crystal, space group, case, observed, method, remark, result
ordered Sn0.5Ge0.5, #216, "+3% (001) biaxial strain, out-of-plane dimension fixed", -, DFT (LDA), -, lowest q = 0 optical phonon frequency ν_opt (minus sign if imaginary) 220.1 cm⁻¹
Cd3Mg4O7, #44, -, -, SevenNet-0 (machine-learned potential), -, lowest q = 0 optical phonon frequency ν_opt (minus sign if imaginary) 48.53 cm⁻¹
O9Pb3SnTi2, #65, -, -, DFT-PBEsol, -, lowest q = 0 optical phonon frequency ν_opt (minus sign if imaginary) -149.5 cm⁻¹
NaP2Sb, #227, -, -, DFT-PBEsol, doubtful, lowest q = 0 optical phonon frequency ν_opt (minus sign if imaginary) -143.4 cm⁻¹
CaO6SrTi2, #99, -, -, DFT-PBE, -, lowest q = 0 optical phonon frequency ν_opt (minus sign if imaginary) 44.08 cm⁻¹; average electronic part of the relative permittivity 5.714; n∞ (orientational average) 2.390; double refraction (ne − no) -0.137
B6La, #221, pressure: 10 GPa, -, DFT-PBE, -, lowest q = 0 optical phonon frequency ν_opt (minus sign if imaginary) 206.2 cm⁻¹
TiSi4C5, I-4m2, -, -, GFN1-xTB (tight binding), -, lowest q = 0 optical phonon frequency ν_opt (minus sign if imaginary) 137.0 cm⁻¹
SeTeV, -, two-dimensional crystal, -, DFT-PBE, -, lowest q = 0 optical phonon frequency ν_opt (minus sign if imaginary) 101.2 cm⁻¹
Al2Te3, R3, -, -, DFT-PBEsol, -, lowest q = 0 optical phonon frequency ν_opt (minus sign if imaginary) 33.72 cm⁻¹
AsS3Tl3, #160, "+2% (11-20) biaxial strain, out-of-plane dimension fixed", -, DFT-PBEsol, -, lowest q = 0 optical phonon frequency ν_opt (minus sign if imaginary) 22.77 cm⁻¹
MgSnN2, R3m, -, -, DFT (r2SCAN), -, lowest q = 0 optical phonon frequency ν_opt (minus sign if imaginary) 127.0 cm⁻¹
matlockite-type BrFSr, #129, -3% uniaxial strain parallel to [110], "unstrained BrFSr (P4/nmm): refractive index 1.711 (powder, at 589 nm, along c, grain immersion in white light)", DFT-PBE, -, lowest q = 0 optical phonon frequency ν_opt (minus sign if imaginary) 78.29 cm⁻¹; average electronic part of the relative permittivity 3.148; n∞ (orientational average) 1.774
Au2Zr, #139, -, -, DFT-PBEsol, -, lowest q = 0 optical phonon frequency ν_opt (minus sign if imaginary) 106.2 cm⁻¹
AlB3P4, #215, -, -, DFT (LDA), -, lowest q = 0 optical phonon frequency ν_opt (minus sign if imaginary) 212.0 cm⁻¹
Ce3O8Zr, #12, -, -, DFT-PBEsol, -, lowest q = 0 optical phonon frequency ν_opt (minus sign if imaginary) 53.11 cm⁻¹
RuSi2, Fm-3m, on the lattice of NiSi2, -, DFT-PBE, -, lowest q = 0 optical phonon frequency ν_opt (minus sign if imaginary) 338.6 cm⁻¹
HfSTe, -, "two-dimensional crystal, -1.2% in-plane biaxial strain", -, DFT-PBEsol, -, lowest q = 0 optical phonon frequency ν_opt (minus sign if imaginary) 90.04 cm⁻¹
hcp Al, #194, -, -, DFT (LDA), -, lowest q = 0 optical phonon frequency ν_opt (minus sign if imaginary) 154.3 cm⁻¹
AuGa2Pd, #225, -, -, DFT-PBE, -, lowest q = 0 optical phonon frequency ν_opt (minus sign if imaginary) 79.27 cm⁻¹
δ′-NNb, #194, +1.6% uniaxial strain parallel to [0001], -, PET-MAD-S 1.6 (machine-learned potential), -, lowest q = 0 optical phonon frequency ν_opt (minus sign if imaginary) 175.8 cm⁻¹
trigonal Te, #152, (0001) in-plane biaxial strain of +3%, -, DFT (LDA), -, lowest q = 0 optical phonon frequency ν_opt (minus sign if imaginary) 82.21 cm⁻¹
AsGa4P2Sb, #8, -, -, DFT-PBEsol, -, lowest q = 0 optical phonon frequency ν_opt (minus sign if imaginary) 49.89 cm⁻¹
Rh, #194, -, -, GFN1-xTB (tight binding), -, lowest q = 0 optical phonon frequency ν_opt (minus sign if imaginary) 64.85 cm⁻¹
matlockite (PbFCl), P4/nmm, -4.5% uniaxial strain along [001], "unstrained PbFCl (P4/nmm): refractive index 2.15 (single crystal, at 420 nm)", DFT-PBEsol, -, lowest q = 0 optical phonon frequency ν_opt (minus sign if imaginary) 47.74 cm⁻¹; average electronic part of the relative permittivity 4.827; n∞ (orientational average) 2.197; double refraction (ne − no) -0.089
Ba2ZrTiO6, Fm-3m, at 5 GPa, -, DFT-PBE, doubtful, lowest q = 0 optical phonon frequency ν_opt (minus sign if imaginary) 112.6 cm⁻¹
SnO2, P63mc, "+4.5% biaxial strain in the (0001) plane, other dimensions held", -, PBE+D3(BJ), -, lowest q = 0 optical phonon frequency ν_opt (minus sign if imaginary) 37.35 cm⁻¹
PdSi2Zr, #123, -, -, PET-OMat-S (machine-learned potential), -, lowest q = 0 optical phonon frequency ν_opt (minus sign if imaginary) 20.05 cm⁻¹
CdS2Sn, #99, -, -, rev-vdW-DF2, -, lowest q = 0 optical phonon frequency ν_opt (minus sign if imaginary) -59.90 cm⁻¹
GeSiO4, Cmmm, "+2.4% uniaxial strain along [001], other dimensions held", -, DFT-PBEsol, -, lowest q = 0 optical phonon frequency ν_opt (minus sign if imaginary) 194.3 cm⁻¹
Zn2STe, P3m1, -, -, MACE-MPA-0 (machine-learned potential), -, lowest q = 0 optical phonon frequency ν_opt (minus sign if imaginary) 53.36 cm⁻¹
Li2HCl, R-3m, -, -, DFT (r2SCAN), -, lowest q = 0 optical phonon frequency ν_opt (minus sign if imaginary) 201.8 cm⁻¹; average electronic part of the relative permittivity 3.144
AsGaInP, #160, +0.75% uniaxial strain parallel to [0001], -, DFT-PBEsol, -, lowest q = 0 optical phonon frequency ν_opt (minus sign if imaginary) 55.12 cm⁻¹